Computed values

* CoSnTa2O8 [C2/c, No. 15]: r2SCAN+U, with HSE06's ε∞ frequency of the highest optical mode at the Γ point (LO–TO splitting included) 837 cm⁻¹, static birefringence Δn(0) 0.82
* GdYCu2O4 [P-3m1, No. 164]: r2SCAN K_0 125 GPa
* Cu2SiTe3 [Cmc21, No. 36], temperature: 900, bands: hse06, carriers: holes, doping: 19: perturbation theory (r2SCAN) ion-clamped dielectric constant passed to AMSET 12.6
* L21 Co2MnAl: r2SCAN cell volume per atom 11 Å³ per atom
* KBa2P [R-3m, No. 166]: r2SCAN K_0 9 GPa
* Ba3Ir2O9 [P63/mmc]: r2SCAN ΔE_f -1.9 eV atom⁻¹
* Ca2RhO4 [Cmce, No. 64]: r2SCAN (remark: the magnetic order is undecided) largest atomic magnetic moment 0.52 μB, magnetization 0.13 T, abs(P(E_F)) 100 %, ferromagnetic stabilization energy relative to the lowest competing magnetic order 1 meV per magnetic atom
* PbVO3 [I4/m, No. 87], double counting: following, bands: r2scan, kelvin: 600, wavelength: 633: r2SCAN+DMFT at 600 K with no U on the anions DMFT reflectance at 633 nm 19 %, DMFT-calculated linear absorption coefficient for 633 nm light 3.2 per μm, threshold energy hν for an absorption coefficient of 5 per μm (insulator, DMFT) 3.1 eV, α_sol (200 nm insulator film, DMFT) 51 %
* ZrNb3O [P4/nmm, No. 129], spin-orbit: if heavy: isotropic Eliashberg theory in r2SCAN superconducting transition temperature from isotropic Eliashberg theory 9.2 K
* Sr2Ir3O8 [C2/m, No. 12]: HSE06 computed E_g 1.4 eV
* Cd2GeSiAs4 [I-4, No. 82]: r2SCAN+rVV10 K_0 67 GPa
* Tl2ZnSiTe4 [I-42m, No. 121]: r2SCAN modulus of elasticity in shear 13 GPa, elastic modulus (E) 34 GPa
* LiGeB6 [Cmce, No. 64]: r2SCAN density 3.32 g/cm³, energy above the convex hull of competing phases -30 meV atom⁻¹, cohesion energy 5.51 eV atom⁻¹
* RuGa2Al [P42/mnm, No. 136]: r2SCAN density 6.37 g/cm³, energy above the convex hull of competing phases 84 meV atom⁻¹, cohesion energy 4.30 eV atom⁻¹
* CsScP2Se6 [P312], start: r²SCAN: G0W0@r2SCAN min. E_g^dir (G0W0, r2SCAN start) 3.86 eV, E_g,dir − E_g (G0W0 on r2SCAN) 0.09 eV
* Ca3NdO4 [Pm-3m, No. 221]: r2SCAN plasma energy (minimum over polarisation directions) 4.13 eV, ratio of the two largest principal plasma energies (smaller/larger) 1, integrated solar absorptance A_sol of an optically flat surface 44 %, visible light transmittance of a film 10 nm thick 95 %, plasmonic quality factor −ε_1/ε_2 at 633 nm 2.02, optical reflectivity at a wavelength of 633 nm 64 %
* rock-salt ScSb: r2SCAN+rVV10 K_0 73 GPa; vs experiment: bulk modulus 58 GPa
* Se11S [P2, No. 3], temperature: 300: r2SCAN+rVV10 c-axis lattice thermal conductivity at room temperature from the Boltzmann transport equation with r2SCAN 3.16 W/m·K
* Y2BeO4 [Pnma, No. 62]: HSE06 computed direct band gap 5.76 eV, computed E_gap with SO coupling 5.76 eV
* MgGa5N6 [P31m]: r2SCAN modulus of elasticity in shear 76 GPa, elastic modulus (E) 200 GPa
* BeGeP2 [I-42d]: r2SCAN cell volume per atom 17 Å³ per atom
* ZnGa2SnP4 [I-42m, No. 121], temperature: 300: r2SCAN c-axis lattice thermal conductivity at room temperature from the Boltzmann transport equation with r2SCAN 48.27 W/m·K
* Au7InGa3Rh3O14 [P63, No. 173]: r2SCAN cell volume per atom 13 Å³ per atom
* CaIn2P2 [P63/mmc]: r2SCAN+rVV10 cell volume per atom 25 Å³ per atom; vs experiment: volume 24.39 Å³/atom (90 K, diffraction)
* PbSnS2 [P21/m, No. 11], temperature: 600, bands: hse06, carriers: electrons, doping: 19: phonons at Γ and the response to a field (r2SCAN+rVV10) static dielectric constant used in AMSET 33.9, effective energy of the polar optical phonons 29 meV
* OF2 [Aea2, No. 41]: BSE on r2SCAN O K-edge linear dichroism 18.21 Mb, Bethe-Salpeter exciton binding energy E_b of the first O 1s absorption peak 8.6 eV
* PtSeS(01-13) slab [P3m1, No. 156]: r2SCAN+rVV10 (remark: may be polar) specific surface energy 0.7 J/m²
* B6As2P(001) slab [Fddd, No. 70]: r2SCAN+rVV10 specific surface energy 0.2 J/m²
* ReRuB(111) slab [Cmmm, No. 65]: r2SCAN (remark: perhaps lowered by a distortion) specific surface energy 1.0 J/m²
* MoNOF7 [P-1, No. 2]: HSE06 computed E_g 4.9 eV
* BaCa2Cd6P6 [P-31m, No. 162]: r2SCAN energy of the next band above the CBM at the same k-point, relative to the CBM 0.22 eV, minimum splitting between the top two valence bands near the VBM 0.00 eV, lowest hole effective mass in any crystal direction 0.35 m_0, hole effective mass in the heaviest direction 0.72 m_0, absolute VBM offset between spin channels 0.00 eV, energy separation between the highest and second-highest valence bands at the VBM k-point 0.00 eV
* Ti3Ni2Sn3 [P3m1, No. 156]: r2SCAN+rVV10 density 6.98 g/cm³, energy above the convex hull of competing phases 126 meV atom⁻¹, cohesion energy 4.80 eV atom⁻¹, D(E_F) 0.11 per eV per atom